First-principles data

Within rVV10, GdScO3 [Pnma] is found to have an a of 5.803 Å, a lattice parameter b of 8.007 Å and a unit-cell edge length c of 5.530 Å. Experiment gives it a = 5.745, b = 7.929, c = 5.481 Å (diffraction, on the paper's own axes).